Simulation summary

In2GaAl5N8 (space group P3m1), -0.8% biaxial strain in the (0001) plane / PBE / mean atomic volume 11.9 Å^3/atom
trigonal Hf<sub>2</sub>WMo<sub>3</sub>N<sub>6</sub> (space group P3m1, No. 156), +1.6% uniaxial strain along [0001] / PBEsol / mean atomic volume 10.5 Å^3/atom
WMoN2 (space group Pmc21) / r2SCAN / longest Mo–neighbour distance in the first coordination sphere 2.235 angstrom
zincblende BeS, -1.5% uniaxial strain along [001] / r2SCAN / crystal density 2.373 g/cm³ / ⟨d<sub>NN</sub>⟩ 2.106 angstrom / min. Be–1NN distance 2.106 angstrom / longest Be–neighbour distance in the first coordination sphere 2.106 angstrom / mean transverse normal strain 0.437 %; vs expt.: unstrained BeS (cubic, F-43m): density 2.36 g/cm³ (298 K)
cubic Mg<sub>3</sub>CTe (space group Pm-3m, No. 221), -2.4% biaxial strain in the (001) plane / HSE06@PBE / calculated energy gap 1.16 eV
rhombohedral LiBiO<sub>3</sub> (space group R-3, No. 148) / PBEsol / E<sub>f</sub> -1.28 eV per atom
hexagonal Be (space group P6<sub>3</sub>/mmc, No. 194) / r2SCAN / crystal density 1.889 g/cm³ / ⟨d<sub>NN</sub>⟩ 2.210 angstrom / unit-cell edge length a 2.267 angstrom / c-axis lattice parameter 3.561 angstrom / shortest distance between beryllium and a neighbouring atom 2.210 angstrom; vs expt.: density 1.85 g/cm³ (α), a = 2.286, c = 3.587 Å (hcp, single crystal, 293 K, 99.0% Be, X-ray diffraction)
rocksalt SnTe / PET-OMat-S (machine-learned potential) / Voigt–Reuss–Hill shear modulus 21.08 GPa / Hill Young's modulus E<sub>H</sub> 53.90 GPa / stiffness matrix element C11 106.9 GPa / stiffness matrix element C12 7.38 GPa / stiffness matrix element C44 10.83 GPa / Poisson's ratio from the Hill-averaged bulk and shear moduli 0.279; vs expt.: shear modulus 20.8 GPa (isotropic average of measured elastic constants), Young's modulus 51.2 GPa (ultrasonic pulse echo), C11 109.3 GPa (cubic, 293 K), C12 7.5 GPa (298 K), C44 11.72 GPa (298 K), Poisson's ratio 0.267 (isotropic average of measured elastic constants)
rhombohedral KBe<sub>2</sub>BO<sub>3</sub>F<sub>2</sub> (space group R32, No. 155) / PBEsol / static relative permittivity 5.7
orthorhombic InGa<sub>2</sub>P<sub>3</sub> (space group Imm2, No. 44), at 4 GPa / GLLB-SC / calculated energy gap 2.36 eV
rhombohedral GaScO<sub>3</sub> (space group R3, No. 146) / PBEsol / CBM effective mass 0.47 mₑ
cubic perovskite SrRuO<sub>3</sub> / PBE / bulk modulus 164 GPa; vs expt.: SrRuO3 (orthorhombic perovskite, Pnma): bulk modulus 192 GPa (powder, 300 K, high-pressure XRD equation of state)
orthorhombic Zn<sub>3</sub>HgTe<sub>4</sub> (space group Amm2, No. 38), Imm2 order / PBE+D4 (remark: doubtful: it includes the strain energy of another functional's geometry) / total-energy difference E − E(ordered P-43m) 4.570 meV per atom
trigonal WSSe (space group P3m1, No. 156) / LDA / density of states within about 0.2 eV of the Fermi energy 0.374 states/eV per atom / ⟨v<sub>F</sub>⟩ 3.736 10⁵ m/s / Voigt–Reuss–Hill shear modulus 36.23 GPa / Hill Young's modulus E<sub>H</sub> 90.48 GPa / stiffness matrix element C11 203.2 GPa / stiffness matrix element C12 12.09 GPa
tetragonal Fe<sub>2</sub>Mn (space group I4/mmm, No. 139) / LAK (remark: doubtful: it relaxed to a cell whose proportions differ from the given one's by over 8%) / mean atomic volume 13.9 Å^3/atom
monoclinic NaCu<sub>3</sub>Ru<sub>2</sub>S<sub>6</sub> (space group C2/m, No. 12) / PBE / calculated energy gap 0.00 eV